Computed values

According to PBEsol, trigonal Al6AsP4Sb (space group P3m1, #156) has an isotropic shear modulus μ (Hill approximation) of 39.18 GPa, a VRH-averaged elastic modulus E of 100.4 GPa, an elastic stiffness constant C11 of 134.7 GPa, an elastic stiffness constant C12 of 52.64 GPa, an elastic stiffness constant C13 of 39.88 GPa and an elastic stiffness constant C33 of 155.6 GPa. According to LAK, orthorhombic GeTe (space group Cmc21, #36) (lattice parameters set to SiTe values) has a mean density of states in a window of roughly ±0.2 eV centred on E_F of 0.126 states/eV per atom. According to r2SCAN, orthorhombic NbW (space group Cmm2, #35) has an intrinsic resistivity at 300 K of 8 μΩ-cm. According to MACE-MPA-0 (machine-learned potential), NaCl-type CdS (biaxial ε_∥ = -1%, (110) plane) has a strain energy per atom of 1.532 meV/atom and a mean in-plane stress σ_∥ (positive = tensile) of -1.185 GPa. At the DSH level, orthorhombic Br2Cl2Cs2F2Se (space group Fmmm, #69) shows a calculated energy band gap of 4.2 eV. According to EAM (force field), orthorhombic TiWZr (space group Imma, #74) (remark: doubtful: it relaxed to a cell whose proportions differ from the given one's by over 8%) has an isotropic shear modulus μ (Hill approximation) of 66.52 GPa, a VRH-averaged elastic modulus E of 174.6 GPa, a Poisson's ratio (Hill) of 0.312, a polycrystalline longitudinal sound velocity of 5.087 km s⁻¹, a polycrystalline transverse sound velocity of 2.658 km s⁻¹ and an elastic Debye temperature θ_D of 331.9 K. According to r2SCAN, tetragonal Ca2O6WZn (space group I4/m, #87) (remark: without LO-TO splitting) has a highest Γ-point phonon frequency of 860 cm⁻¹. At the HSE06 level, monoclinic Ag5In (space group P2/m, #10) shows an atomic volume of 18 Å³ per atom. At the LDA level, Heusler YAu2In (space group Fm-3m) (remark: without LO-TO splitting) shows a highest Γ-point phonon frequency of 158 cm⁻¹. According to r²SCAN0, monoclinic O6SrV2 (space group C2/m, #12) (biaxial ε_∥ = +0.8%, (010) plane) has a calculated direct gap E_g,dir of 5.194 eV. At the r2SCAN level, rhombohedral LiO2Rh (space group R3m, #160) shows an E_f of -1.4 eV atom⁻¹. According to LDA, rhombohedral CdF6Si (space group R-3, #148) has an orientationally averaged electronic relative permittivity ε_r,∞ of 2.230, a direction-averaged n(0) of 1.493 and a signed birefringence (n_ε − n_ω) of 0.011. At the PBEsol level, PtAgCu2 (space group I4/mmm) (remark: without LO-TO splitting) shows a highest Γ-point phonon frequency of 227 cm⁻¹. At the r2SCAN level, orthorhombic AlAs6Ga5 (space group C222, #21) shows a wavenumber of the lowest-lying optical phonon at the Brillouin zone centre (negative if imaginary) of 79.52 cm⁻¹, a lattice thermal conductivity (κ_xx + κ_yy + κ_zz)/3 at 300 K of 31.16 W/m·K and an isotropic average of the lattice thermal conductivity tensor at 300 K in the absence of isotopic disorder of 31.68 W/m·K. At the PBEsol level, B5PAsSb3 (space group R3m) (+0.75% biaxial strain in the (10-10) plane) (remark: without LO-TO splitting) shows a highest Γ-point phonon frequency of 739 cm⁻¹. According to r2SCAN, tetragonal Cu3MgPd2 (space group P4/mmm, #123) (lattice parameters set to Pd2AgCu3 values) (remark: without LO-TO splitting) has a highest Γ-point phonon frequency of 278 cm⁻¹. At the HSE06 level, rhombohedral FrSe2Y (space group R-3m, #166) (under uniaxial strain of +1.6% in the [11-20] direction, other dimensions fixed) shows a calculated energy band gap of 2.7 eV. At the r2SCAN level, rhombohedral AsGeK (space group R3m, #160) shows an E_f of -0.4 eV atom⁻¹. According to LDA, Pb3Hg3Se5Te (space group P3m1) has an atomic volume of 33 Å³ per atom. According to r2SCAN, cubic ordered MgS0.25Se0.75 (space group Pm-3m, #221) (-0.8% [110] uniaxial strain) has a crystallographic density D_x of 3.879 g cm⁻³, an avg. NN distance r_NN of 2.691 Å, a smallest first-neighbour distance of magnesium of 2.691 Å, a longest Mg–neighbour distance in the first coordination sphere of 2.705 Å and an average transverse strain of 0.170 %. According to r2SCAN, Ga4AlBSb6 (space group P3m1) has a wavenumber of the lowest-lying optical phonon at the Brillouin zone centre (negative if imaginary) of 31.89 cm⁻¹. At the PBEsol level, orthorhombic tridymite (O2Si) (space group C2221, #20) (1.5 GPa) shows a wavenumber of the lowest-lying optical phonon at the Brillouin zone centre (negative if imaginary) of 54.59 cm⁻¹. According to PBEsol, triclinic Al2BaSe6Si (space group P1, #1) (biaxial ε_∥ = -1.2%, (010) plane) has a strain energy per atom of 1.378 meV/atom and a mean in-plane stress σ_∥ (positive = tensile) of -0.731 GPa. At the r2SCAN level, tetragonal CsHgNaO2 (space group I4mm, #107) shows an electron effective mass of 0.73 m_0. According to PBEsol, monoclinic CuMgZn (space group Pm, #6) (remark: without LO-TO splitting) has a highest Γ-point phonon frequency of 301 cm⁻¹. At the r²SCAN-L level, cubic AlPt2 (space group Fm-3m, #225) (lattice parameters set to Au2Al values) shows a mean density of states in a window of roughly ±0.2 eV centred on E_F of 0.299 states/eV per atom and an average band velocity magnitude at E_F of 9.764 10⁵ m/s. According to HSE06, orthorhombic HfIrNiPt (space group Pmmm, #47) (remark: without LO-TO splitting) has a highest Γ-point phonon frequency of 212 cm⁻¹. According to PBEsol, Hf2N2Te (space group Immm) (remark: doubtful) has an orientationally averaged electronic relative permittivity ε_r,∞ of 10.10 and a direction-averaged n(0) of 3.178. At the PET-OMat-S (machine-learned potential) level, tetragonal RhV8 (space group I4/mmm, #139) (+2.4% [001] uniaxial strain) shows a strain energy per atom of 4.181 meV/atom and a σ_uniaxial (tensile > 0) of 4.169 GPa. At the MACE-MPA-0 (machine-learned potential) level, monoclinic Ag2O6PV (space group C2/m, #12) (6 GPa) shows an atomic volume of 12 Å³ per atom. As measured, Ag2O6PV (C2/m) at ambient pressure has a volume of 12.33 Å³/atom (diffraction). According to PBEsol, orthorhombic F2I2PdRb2 (space group Pmm2, #25) (remark: doubtful) has a harmonic average of the effective mass of holes over crystal directions of 1.199 m_0. According to PET-OMat-S (machine-learned potential), orthorhombic CMo2Zr (space group Cmmm, #65) has an E_f of -0.2 eV atom⁻¹.